Computed values

[r2SCAN] Hf3TaSn2B6 (space group #156): Wulff-averaged surface energy = 1.13 J/m^2, fraction of the Wulff shape covered by the predominant {hkl} family = 61 %, particle flatness (Wulff model) = 3.06, elongation ratio of the Wulff shape = 1, Wulff crystal sphericity = 0.74, E_f of a 5 nm nanoparticle = -0.597 eV per atom
[r2SCAN] K7LiPb8O12 (space group #1): total magnetic moment per atom = 0.00 μB/atom
[derived from HSE06, and from the study of self-trapping (r2SCAN, with the carrier's self-interaction removed)] Cs2TeBrClF4 (space group #15): theoretical band-gap energy reduced by the depth of the small hole polaron level = 1.57 eV
[r2SCAN] BaTiN2 (space group #14): bulk modulus B0 = 76 GPa
[r2SCAN] LuCuS2 (space group P2/m): formation enthalpy = -1.55 eV per atom
[r2SCAN] Ta2HgC (space group #164): bulk modulus B0 = 183 GPa
[a learned potential, on a structure that the potential relaxed and DFT didn't] Ta3Ni4B4 (space group #71): volume after relaxation with a machine-learning interatomic potential instead of DFT = 10.40 Å³ per atom, energy of formation ΔEf from a machine-learned interatomic potential at the geometry optimized with that potential rather than DFT = -0.480 eV per atom, machine-learned force field energy above the hull of competing phases (MLFF-optimised geometry, not optimised by DFT) = 114 meV atom⁻¹
[r2SCAN+rVV10] ordered Hg0.4Cd0.6S (space group #119): theoretical band-gap energy = 0.69 eV
[r2SCAN] CrZr15O7N17 (space group #1): bulk modulus B0 = 189 GPa
[r2SCAN] ZnGaON (space group #31): density ρ = 5.67 g/cm³, E_hull (compound itself excluded from the hull) = 43 meV atom⁻¹, E_coh = 4.10 eV per atom
[r2SCAN] Cu2CdSiS4 (space group Pmn21), (010) surface: surface energy = 0.24 J/m^2
[r2SCAN] Co2GaGe (space group P21): maximum local magnetic moment = 0.74 μ_B, spontaneous magnetization = 0.28 T, absolute spin polarisation at the Fermi level = 48 %, ferromagnetic stabilization energy relative to the lowest competing magnetic order = 24 meV per magnetic atom
[r2SCAN] LaNb3O9(011) slab (space group #62) (remark: perhaps lowered by a distortion): surface energy = 1.04 J/m^2
[r2SCAN+rVV10] CuSn2As3 (space group #9): lowest antisite pair formation energy = 0.81 eV
[r2SCAN+rVV10] Cs4Cu21Au15 (space group #164): cell volume per atom = 23.6 Å³ per atom
[r2SCAN] YPt12Zn3 (space group #229): bulk modulus B0 = 218 GPa
[r2SCAN] Ta4CN3 (space group C2), (11-2) surface: surface energy = 3.09 J/m^2
[r2SCAN] Ca10As2S7 (space group P21/c), neutral S vacancy: change in total supercell magnetisation on introducing a vacancy = 0.00 μ_B
[PBEsol] Y4Hf6Ga2N5 (space group C2/m), (001) surface: surface energy = 1.28 J/m^2
[r2SCAN] potassium metagallate (space group #122): cell volume per atom = 15.1 Å³ per atom [measured: KGaO2 (Pbca): volume = 15.07 Å³/atom (diffraction)]
[r2SCAN] DyCo2B2(103) slab (space group #139), without spin polarization: workfunction = 3.94 eV
[r2SCAN] pyrite-type osmium(IV) sulfide: density ρ = 9.42 g/cm³, E_hull (compound itself excluded from the hull) = -496 meV atom⁻¹, E_coh = 5.17 eV per atom [measured: density = 9.47 g/cm³ (cubic), cohesive energy = 5.11 eV per atom (heats of formation)]
[G0W0@r2SCAN] MgCdSiS4 (space group #82): smallest vertical quasi-particle gap at the G₀W₀ level with an r²SCAN reference = 4.52 eV, G₀W₀/r²SCAN gap difference Eg(direct) − Eg(fundamental) = 0.25 eV
[r2SCAN] SrLa2Ga2O7 (space group #40): density ρ = 6.72 g/cm³, E_hull (compound itself excluded from the hull) = 17 meV atom⁻¹, E_coh = 5.91 eV per atom
[r2SCAN+U] Mg4W3O14 (space group #15): cell volume per atom = 11.2 Å³ per atom
[r2SCAN] LiHf3N4 (space group #221): cell volume per atom = 11.0 Å³ per atom
[r2SCAN+U+rVV10] Cu4O4N (space group #2): density ρ = 5.27 g/cm³, E_hull (compound itself excluded from the hull) = 122 meV atom⁻¹
[r2SCAN] half-Heusler HfPtSn: density ρ = 12.80 g/cm³, E_hull (compound itself excluded from the hull) = -231 meV atom⁻¹, E_coh = 6.19 eV per atom
[the study of a defect (r2SCAN, against HSE06's band edges)] ZnGa2SnN4 (space group Pc), Zn on Ga's site: ΔEf of the defect at midgap under optimal growth conditions for its formation = 1.06 eV
[r2SCAN] Ta3B4As (space group #187): density ρ = 12.48 g/cm³, E_hull (compound itself excluded from the hull) = 80 meV atom⁻¹, E_coh = 7.10 eV per atom, DOS at the Fermi level = 0.27 per eV per atom
[r2SCAN] PaPdGa4Sb (space group P4/mmm) (remark: the magnetic order is undecided): maximum local magnetic moment = 0.13 μ_B, spontaneous magnetization = 0.00 T, absolute spin polarisation at the Fermi level = 0.00 %, ferromagnetic stabilization energy relative to the lowest competing magnetic order = -1 meV per magnetic atom
[r2SCAN+rVV10] Er9Zr2Co2Ni6Bi11 (space group #5): modulus of rigidity = 52 GPa, Young modulus = 130 GPa